Computed values

DFT (r2SCAN) run on CaMg3As2N6 (space group P1) finished: static k value = 9.3
SOGGA run on ZrRu3C (space group Pm-3m) (remark: without LO-TO splitting) finished: highest optical phonon frequency at Γ = 563 cm-1
vdW-DF3-opt1 run on Pb4CdS3Se2 (space group I4mm), using the Pb4MgS3Se2 cell parameters (remark: doubtful: the gap is so narrow that the bands may be crossed or inverted) finished: theoretical energy gap = 0.05 eV
DFT (r2SCAN) run on CuAu-I-type PtMn, uniaxial strain ∥ [001]: -1.6% finished: volume per atom = 14.7 Å³/atom; vs measured: unstrained PtMn (P4/mmm): volume 14.66 Å³/atom (diffraction)
DFT (r2SCAN) run on NbFePtPd (space group I-4m2) (remark: without LO-TO splitting) finished: highest optical phonon frequency at Γ = 186 cm-1
DFT (r2SCAN) run on Ta4AuC2P (space group P-6m2) finished: density of electronic states g(E) within roughly 0.2 eV on either side of the Fermi level = 0.360 states/eV per atom
AM05+SOC run on Cu2Ag (space group Fd-3m) (remark: doubtful: the average over energy may be far from the value at the Fermi level itself, and can even change the other way) finished: density of electronic states g(E) within roughly 0.2 eV on either side of the Fermi level = 0.328 states/eV per atom
DFT (r2SCAN) run on GaAlPBi (space group P3m1) finished: volume per atom = 25.7 Å³/atom
DFT (PBEsol) run on YNaSSe (space group Cmmm) finished: me* = 0.42 m0
DFT (PBEsol) run on Co4NiPtGa6 (space group I4/mmm), under 5 GPa pressure finished: density of electronic states g(E) within roughly 0.4 eV on either side of the Fermi level = 0.423 states/eV per atom
PET-OMat-S (machine-learned potential) run on Ga4BAs5 (space group R3m) finished: volume per atom = 21.8 Å³/atom
SevenNet-l3i5 (machine-learned potential) run on HfP2 (space group P4/nmm) finished: volume per atom = 16.2 Å³/atom
DFT (PBEsol) run on V4N (space group Cmmm) (remark: doubtful: it relaxed to a cell whose proportions differ from the given one's by over 8%) finished: volume per atom = 11.5 Å³/atom
DFT (PBEsol) run on YAl2 (space group P6/mmm) finished: volume per atom = 20.5 Å³/atom
r2SCAN+rVV10 run on SO3 (space group P21/c), ε_biax = +3% in the (010) plane, all other strains zero finished: theoretical energy gap = 6.16 eV
hybrid DFT (HSE06) run on VWCN (space group Amm2) finished: density of electronic states g(E) within roughly 0.2 eV on either side of the Fermi level = 0.083 states/eV per atom
PET-OMat-S+D3(BJ) (machine-learned potential) run on KCaCoH6 (space group F-43m) finished: volume per atom = 10.5 Å³/atom
hybrid DFT (HSE06) run on Be3ZnSeTe3 (space group Pm) finished: theoretical energy gap = 2.29 eV
hybrid DFT (HSE06) run on ZrPd2Cu (space group I4/mmm), using the ZrPd2Au cell parameters finished: density of electronic states g(E) within roughly 0.2 eV on either side of the Fermi level = 0.354 states/eV per atom, mean carrier speed at the Fermi energy = 5.905 10⁵ m/s
DFT (r2SCAN) run on SrRuIrSe6 (space group P312) finished: bulk modulus B = 67 GPa
HISS run on CsSnH2Br (space group Cm) finished: min. optical phonon freq. at Γ (imag. as negative) = 35.77 cm-1
MACE-MPA-0 (machine-learned potential) run on Na2YBiSe4 (space group P2/m) finished: E_f = -1.24 eV/atom
PET-OMat-S (machine-learned potential) run on Li3NbS3Te (space group R3m), biaxial ε∥ = -2%, (0001) plane finished: strain energy = 1.109 meV/atom, mean in-plane stress (negative in compression) = -0.297 GPa
PET-OMAD-S (machine-learned potential) run on MgPb4Te2S2Se (space group C2/m) finished: Debye characteristic temperature from elastic data = 193.9 K
DFT (PBEsol) run on Rb2TeS2 (space group Cmc21), biaxial ε∥ = +1%, (001) plane finished: volume per atom = 31.2 Å³/atom
DFT (r2SCAN) run on cadmoselite (CdSe), uniaxial strain ∥ [1-100]: +2% finished: cell parameter a = 4.398 Å, c-axis lattice parameter = 7.048 Å, density = 5.463 g cm⁻³, average nearest-neighbor distance = 2.661 Å, shortest Cd–X distance (X in the first shell) = 2.661 Å, maximum first-shell bond length around cadmium = 2.669 Å; vs measured: unstrained CdSe (P63mc): density 5.74 g/cm³ (300 K); unstrained CdSe (wurtzite, P63mc): a = 4.299, c = 7.01 Å (298 K)
BLYP run on CdZn3Ge2O8 (space group R-3m) finished: me* = 0.23 m0
rSCAN run on Ga2Al3P3Sb2 (space group Imm2) (remark: doubtful: it includes the strain energy of another functional's geometry) finished: E_f = -0.43 eV/atom
DFT (r2SCAN) run on ZrVBi (space group I4/mmm) finished: density of electronic states g(E) within roughly 0.2 eV on either side of the Fermi level = 0.457 states/eV per atom, spin polarization P close to the Fermi level = -37.09 %, highest spin moment of any atom = 0.901 Bohr magnetons
DFT (r2SCAN) run on BaZrAg (space group P4/nmm) finished: density of electronic states g(E) within roughly 0.2 eV on either side of the Fermi level = 1.357 states/eV per atom, direction-averaged Drude plasma frequency = 2.558 eV, basal-plane Drude plasma energy ħω_p = 2.945 eV, ρ × λ (directional average) = 18.81 10⁻¹⁶ Ω m², ρλ figure of merit for basal-plane transport = 14.82 10⁻¹⁶ Ω m², ρ0λ along c = 40.72 10⁻¹⁶ Ω m²
hybrid DFT (HSE06) run on rock-salt BaO (space group Fm-3m) finished: theoretical energy gap = 3.32 eV; vs measured: band gap 3.8 eV
OFR2 run on AgGeSiP3 (space group Cm) finished: theoretical energy gap = 0.00 eV